Simulation summary

Formula & Symmetry & Case & experiment & Theory & Remark & Result \\
\hline
Sn$_{2}$InSbSe$_{5}$ & Cmc2$_{1}$ & - & - & rVV10 & without LO-TO splitting & highest Γ-point phonon frequency 225 cm⁻¹ \\
Ti2ZrMoC4 & R3m & - & - & GGA-PBEsol & without LO-TO splitting & highest Γ-point phonon frequency 706 cm⁻¹ \\
V$_{2}$CSi & P6$_{3}$/mmc & $\mathrm{Si_{V}}^{0}$, 32-atom cell & - & LAK & - & electronic density of states near the Fermi level (within about 0.4 eV) 0.533 states/eV per atom \\
wurtzite ZnS & P6$_{3}$mc & $\mathrm{Nb_{Zn}}$, 1 in 18 & undoped ZnS (P63mc): band gap 3.87 eV & r²SCAN & - & calculated largest eigenvalue gap in the neighborhood of the Fermi level 1.499 eV; calculated HOMO-LUMO energy gap ΔE$_{HL}$ 0.000 eV \\
SrInSn$_{4}$(010) surface & Immm & 14.0 Å film & - & HSE & - & electronic density of states near the Fermi level (within about 0.2 eV) 0.362 states/eV per atom \\
SrTaNO$_{2}$ & I4cm & $\mathrm{C_{N}}$, 1 in 8 & - & HSE & - & substitutional energy 4.45 eV \\
In$_{2}$AlP$_{2}$As & Cm & $\mathrm{In_{Al}}^{0}$, 36-atom cell & - & HSE & - & average nearest-neighbor outward relaxation at the defect site 0.141 Å; largest displacement magnitude among host-lattice atoms 0.149 Å \\
Ca$_{2}$MgCu$_{2}$ & P$\bar{3}$m1 & $\mathrm{V_{Ca}}^{0}$, 30-atom cell & - & r²SCAN & - & average nearest-neighbor outward relaxation at the defect site -0.023 Å; largest displacement magnitude among host-lattice atoms 0.141 Å \\
Ba$_{2}$PtInO$_{6}$ & Fm$\bar{3}$m & $\mathrm{B_{i}}^{0}$, 30-atom cell & - & GGA-PBEsol & - & electronic density of states near the Fermi level (within about 0.4 eV) 0.097 states/eV per atom \\
Sr2SnO4 & Cmce & P substituting for O (4-fold site), 1 in 16 & - & GGA-PBEsol & doubtful & cell spin magnetic moment 0.333 μB; largest atomic spin magnetic moment 0.133 μB \\
ordered PdGa$_{0.25}$Al$_{0.75}$ & R3 & $\mathrm{Ga_{Pd}}^{0}$ (13-fold site), 32-atom cell & - & r²SCAN & - & electronic density of states near the Fermi level (within about 0.4 eV) 0.169 states/eV per atom \\
Pd$_{4}$Si & - & (101) film, about 9 Å thick, with Au for the outermost Pd & - & GGA-PBEsol & - & electronic density of states near the Fermi level (within about 0.2 eV) 0.385 states/eV per atom \\
VZn$_{3}$Pt$_{5}$ & Imm2 & - & - & HSE & doubtful: the cells may be in different spin or electronic states, so their differences needn't come from the stated change & atomic volume 14.6 A^3/atom \\
LaAu$_{2}$GaSi(100) surface & P4/nmm & 10.8 Å film & - & HSE & - & electronic density of states near the Fermi level (within about 0.2 eV) 0.358 states/eV per atom \\
Mg$_{3}$Pb$_{5}$S$_{8}$ & Amm2 & - & - & DFT-LDA & - & calculated largest eigenvalue gap in the neighborhood of the Fermi level 0.868 eV; calculated HOMO-LUMO energy gap ΔE$_{HL}$ 0.868 eV \\
Ca$_{2}$LaAg$_{2}$Ge$_{2}$ & - & (11-20) film, about 11 Å thick (on the ordered crystal's own axes), with Au for the outermost Ag & - & mBEEF & - & work function 3.37 eV \\